First-principles data

FePtAl2 (P4/mmm)
functional: r2SCAN meta-GGA
elastic constant C13: 142.2 GPa
elastic constant C33: 352.9 GPa
elastic constant C44: 124.3 GPa
Poisson's ratio from the Hill-averaged bulk and shear moduli: 0.288
longitudinal sound speed in the polycrystalline material: 5.840 km s⁻¹
S-wave velocity of the polycrystalline material: 3.184 km s⁻¹

WMoSe4 (Pm)
functional: SevenNet-0+D3(BJ) (machine-learned potential)
mean atomic volume: 20.1 A^3/atom

LaLuCu2O4 (P-3m1)
functional: r2SCAN meta-GGA
ΔEf: -2.52 eV atom⁻¹

LaY2Co2B2P3 (I4/mmm)
functional: PET-OMat-S (machine-learned potential)
mean atomic volume: 17.3 A^3/atom

CuInSn2O6 (R3), uniaxial strain ∥ [11-20]: +2%
functional: vdW-DF-cx
remark: doubtful: the average over energy may be far from the value at the Fermi level itself, and can even change the other way
D(E) averaged from about 0.2 eV below to about 0.2 eV above EF: 0.702 states/eV per atom

Sr4O2TeSe (Amm2)
functional: HSE06 hybrid DFT
lowest photon energy hν with α ≥ 10 μm⁻¹: 3.712 eV
spectral reflectance at 589 nm: 14.18 %
n(589 nm): 2.208
k at 589 nm: 0.000
n(193 nm): 1.902
k at 193 nm: 1.601

Sc4PdCu2Ga (R-3m), (11-20)-plane biaxial strain: +1%
functional: r2SCAN meta-GGA
D(E) averaged from about 0.2 eV below to about 0.2 eV above EF: 0.672 states/eV per atom
E_strain: 1.743 meV atom⁻¹
average in-plane normal stress (+ tensile, − compressive): 1.660 GPa

K2BaIrO5 (Immm), +0.5% biaxial strain in the (001) plane
functional: r2SCAN meta-GGA
D(E) averaged from about 0.2 eV below to about 0.2 eV above EF: 0.696 states/eV per atom
E_strain: 0.416 meV atom⁻¹
average in-plane normal stress (+ tensile, − compressive): 1.080 GPa

TiTaNiGa5 (P4/mmm), on the lattice of TiTaNiAl5
functional: r2SCAN meta-GGA
D(E) averaged from about 0.2 eV below to about 0.2 eV above EF: 0.541 states/eV per atom
spin polarisation of the electronic states near the Fermi level: 1.09 %
isotropic shear modulus μ (Hill approximation): 73.24 GPa
polycrystalline Young's modulus (Hill): 184.9 GPa
elastic constant C11: 203.9 GPa
elastic constant C12: 108.4 GPa

Ba2Ga3Al4Ge (P-4m2), (001)-plane biaxial strain: +4.5%
functional: r2SCAN meta-GGA
D(E) averaged from about 0.2 eV below to about 0.2 eV above EF: 0.295 states/eV per atom
average in-plane normal stress (+ tensile, − compressive): 4.005 GPa

GePb8C (R3m)
functional: r2SCAN meta-GGA
mean atomic volume: 35.0 A^3/atom

MnBeSe2 (I-42d)
functional: r2SCAN meta-GGA
remark: not the ground state
crystallographic density Dx: 4.375 g cm⁻³
average nearest-neighbour interatomic distance: 2.329 Å
a-axis lattice constant: 5.613 Å
unit-cell parameter c: 10.69 Å
mean Mn-site bond distance (CN = 4): 2.545 Å

BaBiO3 (Pm-3m)
functional: WC
D(E) averaged from about 0.2 eV below to about 0.2 eV above EF: 0.169 states/eV per atom

HfSe3 (Cmcm), under an applied pressure of 1 GPa
functional: DFT-LDA
mean atomic volume: 21.5 A^3/atom

C2H8IN (C2/m)
functional: rVV10
remark: doubtful
orientationally averaged effective hole mass (harmonic average): 1.686 m_e

AlBP2 (R3m)
functional: DFT (PBEsol)
θD from the mean sound velocity: 662.1 K

CdGa4P4S (R3m), (10-10)-plane biaxial strain: +0.75%
functional: r2SCAN meta-GGA
calculated band-gap energy: 1.80 eV

NiCuAl (Imma), under an applied pressure of 6 GPa
functional: HSEsol
calculated band-gap energy: 0.00 eV

Ta2Au9Ni (P4/mmm)
functional: EAM (force field)
remark: doubtful: it relaxed to a cell whose proportions differ from the given one's by over 8%
mean atomic volume: 16.9 A^3/atom

U2Ru3Al (P6_3/mmc)
functional: SevenNet-0 (machine-learned potential)
remark: doubtful: it relaxed to a cell whose proportions differ from the given one's by over 8%
frequency of the lowest Γ-point optical mode (negative values denote imaginary frequencies): -79.75 cm⁻¹

ZrMoCrN3 (Imm2)
functional: PBEsol+DMFT
max. long-lived d moment (PM state): 0.576 μB
maximum equal-time d-shell moment: 2.006 μB
quasiparticle mass renormalization: 1.373

AsS (P-3m1)
functional: r²SCAN+D3(BJ)
mean atomic volume: 20.9 A^3/atom
experimental value: AsS (P21/c): volume 25.12 Å³/atom (293 K, diffraction)

Sc2InN (R-3m), -1% uniaxial strain along [0001]
functional: DFT (PBEsol)
D(E) averaged from about 0.2 eV below to about 0.2 eV above EF: 0.521 states/eV per atom
mean magnitude of the group velocity on the Fermi surface: 4.432 10⁵ m/s
E_strain: 1.112 meV atom⁻¹
stress along the uniaxial loading direction (positive for tension): -1.991 GPa

RbCl2 (I4/mmm), (110)-plane biaxial strain: +1.5%
functional: DFT (PBEsol)
mean atomic volume: 35.2 A^3/atom

MnCo (Cmmm)
functional: LDA+SOC
remark: not the ground state
net magnetization: 0.00 Bohr magnetons per atom

Ca2RuCoSn4 (Amm2)
functional: DFT (PBEsol)
ΔEf: -0.44 eV atom⁻¹

Bi2Si3O9 (P6_3/m), under an applied pressure of 8 GPa
functional: evGW0@PBEsol
calculated smallest direct gap: 5.555 eV

In4Ga2Se5S (P3m1), uniaxial strain ∥ [1-100]: +1.2%
functional: r²SCAN+D3(BJ)
orientationally averaged effective hole mass (harmonic average): 0.250 m_e
E_strain: 0.815 meV atom⁻¹
stress along the uniaxial loading direction (positive for tension): 0.832 GPa

CoPt2Pd5 (I4/mmm), (110)-layered antiferromagnetic order
functional: DFT (PBEsol)
mean atomic volume: 14.2 A^3/atom

Zr2TiSn2Se10 (P3m1)
functional: PET-MAD-S 1.6+D3(BJ) (machine-learned potential)
isotropic shear modulus μ (Hill approximation): 21.54 GPa
polycrystalline Young's modulus (Hill): 53.95 GPa
elastic constant C11: 112.0 GPa
elastic constant C12: 27.68 GPa
elastic constant C13: 12.58 GPa
elastic constant C33: 40.91 GPa

Pb2NbTaO6 (P4/mmm), under an applied pressure of 4 GPa
functional: DFT (PBEsol)
calculated band-gap energy: 0.00 eV

Sn3CuNi2 (R-3c)
functional: DFT (PBEsol)
mean atomic volume: 17.2 A^3/atom